Simulation summary

U2O5 (uranium pentoxide) in Pbam / r2SCAN / shear modulus: 63 GPa / Young's modulus: 168 GPa
CsCl-type RuSi in Pm-3m, dilute Au solute / r2SCAN / heat of solution of Au: 1.49 eV / heat of solution of Au at saturation: 1.49 eV / change of volume by one atom of Au: 6.9 Å³
Ho5Rh2O12 in C2/m, ion: Li, by: interstitial, directions: 1 / r2SCAN (on a learned potential's structures, which DFT didn't relax again where its forces were small, with any size correction from that potential's own relaxations) / migration barrier for interstitial Li along the easiest path: 1.89 eV
Sc3Se in Cmcm / r2SCAN+rVV10 / bulk modulus: 75 GPa
BaCu2O2 in I41/amd / a search for surface states (r2SCAN+rVV10) / calculated reach of empty surface states into the gap: 0.19 eV / calculated reach of filled surface states into the gap: 0.04 eV / calculated part of the gap that surface states fill: 0.24 eV
Sc2Ni2In in P4/mbm / r2SCAN / bulk modulus: 107 GPa
2H-tungsten diselenide in P63/mmc / HSE06 / calculated least direct gap: 1.93 eV; vs lab value: smallest direct gap 1.69 eV (0 K, reflectance of the A exciton)
CrAs (chromium arsenide) in P63/mmc, (20-21) facet / r2SCAN / work function: 4.78 eV
Bi2MgTiO6 in R3 / HSE06 / calculated least direct gap: 3.98 eV / calculated band gap with spin-orbit coupling: 3.55 eV
Zr5Sb3N in P63/mcm, (11-22) surface / r2SCAN / work function: 3.79 eV
Ag2In2SiSe6 in Cc / HSE06 / calculated band gap: 1.42 eV; vs lab value: band gap 1.76 eV (100 K, optical absorption edge)
TaW2B4 in Immm / r2SCAN / density: 14.33 g/cm³ / energy above competing phases: 30 meV/atom / cohesive energy: 7.44 eV/atom / states at Fermi level: 0.29 per eV per atom
KLi2BN2 in I4/mmm / r2SCAN / shear modulus: 31 GPa / Young's modulus: 79 GPa
AgGa2AsSe2 in I-4m2 / DD-RSH-CAM with spin-orbit coupling / calculated band gap: 1.09 eV
dolomite-type SrSn(BO3)2 in R-3 / r2SCAN / electronic permittivity by r2SCAN: 3.01
half-Heusler NbCoSn / the study of doping limits (r2SCAN, against HSE06's band edges) / n-type doping limit below the conduction-band bottom: -0.37 eV / p-type doping limit above the valence-band top: 0.19 eV
ZrIrAl in Amm2 / r2SCAN / bulk modulus: 179 GPa
ordered MgTe0.75S0.25 in Pmm2 / derived from a search for surface states (r2SCAN+rVV10) (remark: may differ on a face or cut of like energy) / share of the crystal's semilocal gap that the face keeps: 100 %
(01-18) Zr3NbC4 surface in R-3m / r2SCAN / adsorption energy of F by r2SCAN: -1.147 eV
(001) Na6Hf2O7 surface in P-1 / r2SCAN+rVV10 (remark: about 1.0 eV more on a face of like energy) / semilocal electron affinity: 0.28 eV / semilocal ionisation energy: 3.61 eV
Zr2TiC3 in P-3m1, Cu at infinite dilution / r2SCAN / heat of solution of Cu: 1.22 eV / heat of solution of Cu at saturation: 1.22 eV / change of volume by one atom of Cu: 9.6 Å³ / excess of the heat at saturation over that from the element: 0.00 eV
(112) MgMnTe2 surface in P-4m2 / r2SCAN+rVV10 / ionization energy: 5.85 eV
stishovite (silicon dioxide) / HSE06 / calculated least direct gap: 7.66 eV; vs lab value: optical gap 8.75 eV (single crystal, 290 K, optical absorption threshold)
AuPN2 in Fdd2 / r2SCAN / magnetic moment: 0.00 μB per atom